DFT results

At the HSE06 level, Y₂SnS₄ (space group C2/m, monoclinic) shows a calculated E_gap of 1.56 eV.
At the r2SCAN0 level, SbSI (space group P3m1) shows a calculated E_gap of 2.82 eV. In the lab, SbSI (phase not stated) shows a band gap of 2.0 eV (approximate value).
According to TPSSh, Mg3PCl3 (space group Pm-3m) has a calculated E_gap of 3.20 eV.
At the HSE06 level, Ca₃PF₃ (space group P2₁/m, monoclinic) shows a calculated E_gap of 1.74 eV.
At the HSE06 level, ZrAuIn (space group F-43m) (-0.75% biaxial strain in the (111) plane) shows a calculated E_gap of 0.67 eV.
According to B3PW91, 2H-InAs has a calculated E_gap of 0.57 eV. Measurements on InAs (wurtzite, P63mc) find a band gap of 0.44 eV (nanostructure, 300 K, polarized photocurrent spectroscopy).
At the HISS level, VMnAl₂ (space group Imm2, orthorhombic) shows a calculated E_gap of 0.00 eV.
At the r2SCAN level, Ti₃NbV₂Bi₂ (space group I4mm, tetragonal) shows a calculated E_gap of 0.00 eV.
According to r2SCAN+SOC, Rb₃TlCl₄ (space group I4/mmm, tetragonal) (+1.5% isotropic strain within the (100) plane) has a calculated E_gap of 3.61 eV.
At the CAM-B3LYP+SOC level, ordered Cd₀.₆Hg₀.₄Se (space group R3m, rhombohedral) (-1% isotropic strain within the (101̄0) plane) shows a calculated E_gap of 2.73 eV.
According to evGW@r2SCAN, In₄Al₃P₆Sb (space group Cm, monoclinic) ([001]–[010] shear strain: +4.5%) has a calculated E_gap of 1.89 eV.
At the BLYP level, Ba₃Au₂Zn₂As₄ (space group P3̄m1, trigonal) shows a calculated E_gap of 0.00 eV.
According to r2SCAN+SOC, ordered Hg₀.₅Zn₀.₅S₀.₅Se₀.₅ (space group R3m, rhombohedral) (-1.5% isotropic strain within the (0001) plane) has a calculated E_gap of 0.00 eV.
At the optB88-vdW level, Zr₃S₂Se₄ (space group P3̄m1, trigonal) shows a calculated E_gap of 0.23 eV.
According to SOGGA11-X, AgHg₂AlS₄ (space group I4̄2m, tetragonal) has a calculated E_gap of 3.37 eV.
At the HSE06 level, Sc3IrGaAl2Ge2 (space group Amm2) shows a calculated E_gap of 0.00 eV.
According to evGW0@r2SCAN, CdInPSe (space group R3m, rhombohedral) has a calculated E_gap of 1.36 eV.
According to revM06, GaAlSe3 (space group R3c) has a calculated E_gap of 2.48 eV.
According to r2SCAN+D4, ordered Ga₀.₈Al₀.₂As₀.₆Sb₀.₄ (space group R3m, rhombohedral) (under biaxial strain of +2.4% in the (101̄0) plane, other dimensions fixed) has a calculated E_gap of 0.00 eV.
At the HSE06 level, RbAlBr₅Cl (space group P1, triclinic) shows a calculated E_gap of 3.40 eV.
According to HISS, In₂Ga₃AlP₆ (space group Pmm2, orthorhombic) has a calculated E_gap of 2.38 eV.
At the r2SCAN level, Mg₄Cu₃Ga (space group P4/mmm, tetragonal) (in the unit cell of Mg₄Au₃Ga) shows a calculated E_gap of 0.00 eV.
At the HSE06 level, ZrSiO4 (space group I41/amd) (+4.5% biaxial strain in the (110) plane) shows a calculated E_gap of 6.03 eV. When unstrained ZrSiO4 (body-centred tetragonal, I41/amd) is measured, the band gap is 6.5 eV (approximate).
At the HSE06 level, MgZn₂S₃ (space group I4̄m2, tetragonal) shows a calculated E_gap of 3.68 eV.
At the HSE06 level, Na₄ZnSb₂ (space group R3̄m, rhombohedral) shows a calculated E_gap of 1.32 eV.
At the r2SCAN+SOC level, RaBaSe₂ (space group R3̄m, rhombohedral) (in the unit cell of RaSrSe₂) shows a calculated E_gap of 2.21 eV.
According to r2SCAN+D3(BJ)-ATM, ordered IrPTe₀.₂₅S₀.₇₅ (space group R3, rhombohedral) has a calculated E_gap of 1.50 eV.
At the HSE06 level, GdSnAl₃ (space group I4mm, tetragonal) shows a calculated E_gap of 0.00 eV.
At the HSE06 level, ordered Sr₀.₅Ca₀.₅O (space group I4₁/amd, tetragonal) (uniaxially strained by -1.5% along [110]) shows a calculated E_gap of 5.00 eV.
At the HSE06 level, LaSc3S4 (space group Pm-3m) (+1.5% biaxial strain in the (001) plane, other dimensions held) shows a calculated E_gap of 0.00 eV.
At the r2SCAN+D3(BJ)-ATM level, K4Cu4SeS3 (space group Imm2) (-2.4% biaxial strain in the (010) plane) shows a calculated E_gap of 0.67 eV.
At the HSE06 level, InGa₃N₃Sb (space group Pm, monoclinic) shows a calculated E_gap of 0.00 eV.